Q: What does r2SCAN meta-GGA give for Co2CuPtNi2Si6 (Pc) (superlattice with 2/2 periodicity)?
A: The volume per atom is 13.2 Å³/atom.

Task: estimate the DFT-LDA result for bcc Au.
Answer: volume per atom 16.8 Å³/atom
In experiments on Au (Fm-3m), the volume is 16.88 Å³/atom (293 K, diffraction).